DFT results

Q: What does GW (G0W0@r²SCAN) give for BeCuP (F-43m)?
A: The theoretical band gap is 1.15 eV.

Experiment gives unstrained InGaZnO4 (R-3m) a band gap of 3.27 eV (powder, optical gap).
Task: estimate the r²SCAN0 result for InGaZnO4 (R3m) (-3% biaxial strain in the (0001) plane).
Answer: theoretical band gap 4.05 eV

Task: estimate the HSE06 result for V2WMo (Fm-3m) (at 6 GPa).
Answer: theoretical band gap 0.00 eV

Task: estimate the HSE06 result for Cu2ZnY2Se5 (Cm) (keeping the Cu2ZnIn2Se5 lattice).
Answer: theoretical band gap 1.61 eV

Task: estimate the HSE06 result for KBaRu2O6 (Pmmm) (on the lattice of KBaTi2O6).
Answer: theoretical band gap 0.00 eV

In experiments on unstrained Zr3N4 (cubic (c-Zr3N4), I-43d), the band gap is 1.6 eV.
Q: What does evGW0@r²SCAN give for zirconium(IV) nitride (R-3m) (ε_biax = +1.6% in the (0001) plane, all other strains zero)?
A: The theoretical band gap is 1.65 eV.

Q: What does evGW0@PBEsol give for Zn5Hg2S6Se (Imm2)?
A: The theoretical band gap is 1.23 eV.

Task: estimate the GGA-PBEsol result for Al3As2Sb (P3m1).
Answer: theoretical band gap 0.65 eV

Task: estimate the HISS+SOC result for La3CuAl3Ge2 (P-62m).
Answer: theoretical band gap 0.00 eV

Experimentally, unstrained CdSiAs2 (chalcopyrite, I-42d) has a band gap of 1.55 eV.
Q: What does HISS give for chalcopyrite cadmium silicon arsenide (ε_biax = +2% in the (100) plane, all other strains zero)?
A: The theoretical band gap is 1.67 eV.

Q: What does GW (G0W0@r²SCAN) give for LaSeO3F (P-1) (-1.5% [001] uniaxial strain)?
A: The theoretical band gap is 6.91 eV.

Task: estimate the GGA-PBEsol result for W2GeSi3 (C2).
Answer: theoretical band gap 0.00 eV

Q: What does revTPSS give for Pd2In3 (P-3m1) ([11-20] axis strained by +2%, remaining dimensions unchanged)?
A: The theoretical band gap is 0.00 eV.

Task: estimate the DD-r²SCANH result for CsCaScF6 (P-6).
Answer: theoretical band gap 11.16 eV

As measured, unstrained CMo2 (phase not stated) has a band gap of 0 eV (a metal, no gap).
Q: What does HSE06 give for CMo2 (P-3m1) (ε_biax = +1.5% in the (10-10) plane, all other strains zero)?
A: The theoretical band gap is 0.00 eV.

Q: What does HISS give for Sr3Al2Se6 (I4/mmm)?
A: The theoretical band gap is 0.00 eV.

Task: estimate the HSE06 result for TaNi4Ga (F-43m).
Answer: theoretical band gap 0.00 eV

Q: What does SCAN give for VRh3 (Pm-3m)?
A: The theoretical band gap is 0.00 eV.

Q: What does HSE06 give for KGeBi (R3m) (keeping the KGeSb lattice)?
A: The theoretical band gap is 0.44 eV.

Q: What does HSE06 give for In2AlAs2Sb (I-4m2) (at 4.5 GPa)?
A: The theoretical band gap is 1.15 eV.

Q: What does GGA-PBEsol give for BaPdO3 (Pm-3m)?
A: The theoretical band gap is 0.00 eV.

Task: estimate the HSE06 result for WTaMo4 (Cmmm).
Answer: theoretical band gap 0.00 eV

Q: What does HSEsol give for KHI2 (P63/mmc)?
A: The theoretical band gap is 4.68 eV.

Task: estimate the HSE06 result for TiNbVBi (I4/mmm).
Answer: theoretical band gap 0.00 eV

Task: estimate the HISS result for Rb5NaS2Te (P4/mmm).
Answer: theoretical band gap 2.80 eV

Task: estimate the r²SCAN result for InAl4Sb5 (I-4).
Answer: theoretical band gap 1.47 eV

Q: What does HSE06 give for Bi2Ge2O7 (C2/m)?
A: The theoretical band gap is 3.15 eV.

Q: What does HSE06 give for In8SnPb (C2/m)?
A: The theoretical band gap is 0.00 eV.

Task: estimate the DD-r²SCANH result for In4Se3S (Cm).
Answer: theoretical band gap 1.63 eV

Q: What does GGA-PBEsol give for KRb3Pd2H4 (Amm2) (-0.8% [010] uniaxial strain)?
A: The theoretical band gap is 0.91 eV.

In experiments on GeO2 (P3121), the band gap is 6.6 eV (hexagonal, quartz type).
Task: estimate the DD-RSH-CAM result for alpha-quartz germania.
Answer: theoretical band gap 8.06 eV

In the lab, Sr2V2O7 (P-1) shows a band gap of 2.97 eV (powder, UV-visible absorption edge).
Task: estimate the HSE06 result for strontium pyrovanadate (C2/m).
Answer: theoretical band gap 4.90 eV